DFT results

PBEsol predicts that Ni2Zn2BiAs [P4mm] has a volume of 15.3 Å³/atom.
MACE-MPA-0 (machine-learned potential) predicts that infinite-layer CaCoO2 [P4/mmm] has a volume of 12.3 Å³/atom.
PBEsol gives RuMoCN [P3m1] a volume of 9.8 Å³/atom.
PBEsol gives lead(II) titanate [R3m] a volume of 12.3 Å³/atom. In the lab, PbTiO3 (P4mm) shows a volume of 12.67 Å³/atom (158 K, diffraction).
MACE-MPA-0 (machine-learned potential) predicts that In2AlN3 [C2/c] has a volume of 11.6 Å³/atom.
SevenNet-0 (machine-learned potential) gives yttrium zirconate pyrochlore a volume of 13.5 Å³/atom.
LDA predicts that Mg5ZnSe6 [C2/m] has a volume of 19.8 Å³/atom.
PBEsol predicts that wolframite-type ferrous tungstate (-1% uniaxial strain parallel to [001]) has a volume of 10.8 Å³/atom. Experiment gives unstrained FeWO4 (P2/c) a volume of 11.66 Å³/atom (diffraction).
PBEsol predicts that GeSi2C2 [R3m] has a volume of 12.4 Å³/atom.
PBE gives Sc3TaO7 [Cmmm] a volume of 12.1 Å³/atom.
PBEsol predicts that hafnium monosilicide [Cmmm] has a volume of 17.1 Å³/atom. Experimentally, HfSi (Pnma) has a volume of 16.97 Å³/atom (diffraction).
GFN1-xTB (tight binding) predicts that CuPt-ordered InGaP2 [R3m] (+1.5% biaxial strain in the (0001) plane) has a volume of 24.6 Å³/atom.
RPBE gives AuGaSi [F-43m] a volume of 19.4 Å³/atom.
rSCAN gives TiMo [Cmmm] a volume of 15.8 Å³/atom.
vdW-DF-cx gives Ge2Sc2Te5 [P-3m1] (P-3m1-ordered, unlike-pair fraction 0%) a volume of 27.3 Å³/atom.
PBE+D3(BJ) predicts that TaSTe [P-6m2] has a volume of 21.5 Å³/atom.
PET-OMAD-S (machine-learned potential) predicts that MgZnO2 [P-4m2] has a volume of 11.9 Å³/atom.
r2SCAN predicts that ordered Ba0.5Sr0.5PbO3 [Imm2] has a volume of 15.4 Å³/atom.
PBEsol gives ZrTa3Si4 [Pmm2] (at 1.5 GPa) a volume of 16.0 Å³/atom.
r2SCAN+rVV10 predicts that rock salt zirconium(III) nitride has a volume of 12.0 Å³/atom. As measured, it has a volume of 11.99 Å³/atom (diffraction).
PBEsol predicts that ScGa3O6 [Cm] (+1% isotropic strain within the (001) plane) has a volume of 10.7 Å³/atom.
PBEsol predicts that In7PAs6 [R3] has a volume of 27.8 Å³/atom.
PBE predicts that wurtzite InSb [P63mc] has a volume of 36.1 Å³/atom. In the lab, InSb (F-43m) shows a volume of 33.85 Å³/atom (diffraction).
PBEsol predicts that δ-TaN [Fm-3m] has a volume of 10.5 Å³/atom. In the lab, TaN (P6/mmm) shows a volume of 11.28 Å³/atom (diffraction).
SevenNet-l3i5 (machine-learned potential) predicts that HfCrN2 [P-3m1] has a volume of 10.6 Å³/atom.
PBE predicts that In4NAs3 [Cmmm] has a volume of 21.1 Å³/atom.
LDA gives W2SnS6 [P3m1] a volume of 18.1 Å³/atom.
LDA predicts that HfSSe [P3m1] has a volume of 22.0 Å³/atom.
GFN1-xTB (tight binding) gives ordered Hf0.25Zr0.75S2 [P1] (-2.4% uniaxial strain parallel to [100]) a volume of 20.9 Å³/atom.
CHGNet 0.3.0 (machine-learned potential) gives ordered In0.25Ga0.75As0.75Sb0.25 [Cm] (+4.5% uniaxial strain parallel to [001]) a volume of 26.7 Å³/atom.
EAM (force field) gives L10 NiFe [P4/mmm] a volume of 10.3 Å³/atom. In experiments on it, the volume is 11.49 Å³/atom (diffraction).
RPBE predicts that KTlI2 [P-3m1] has a volume of 50.9 Å³/atom.